- trigonal CaAgGaSb₂ in P3m1, (0001)-plane biaxial strain: -1%: PBEsol cell volume per atom 26 A^3/atom
- hexagonal diamond Si in P63/mmc, +0.8% uniaxial strain along [0001]: r2SCAN electron band mass 0.27 mₑ; vs expt.: unstrained Si (phase not stated): electron mass = 0.19 m_e (smallest effective mass)
- CaC2-type barium peroxide, +3% uniaxial deformation along [110]: PBEsol a 3.849 angstrom, unit-cell parameter c 6.786 angstrom, mass density 5.598 g/cc, average nearest-neighbor distance ⟨d_NN⟩ 1.872 angstrom, minimum first-shell distance around Ba 2.652 angstrom, largest Ba–ligand distance in the first coordination shell 2.868 angstrom; vs expt.: unstrained BaO2 (I4/mmm): a = 3.811, c = 6.822 Å (diffraction); unstrained BaO2 (tetragonal, I4/mmm): density = 5.43 g/cm³
- monoclinic MnCoSn₂ in P2/m: MACE-MPA-0 (machine-learned potential) formation energy per atom -0.1 eV/atom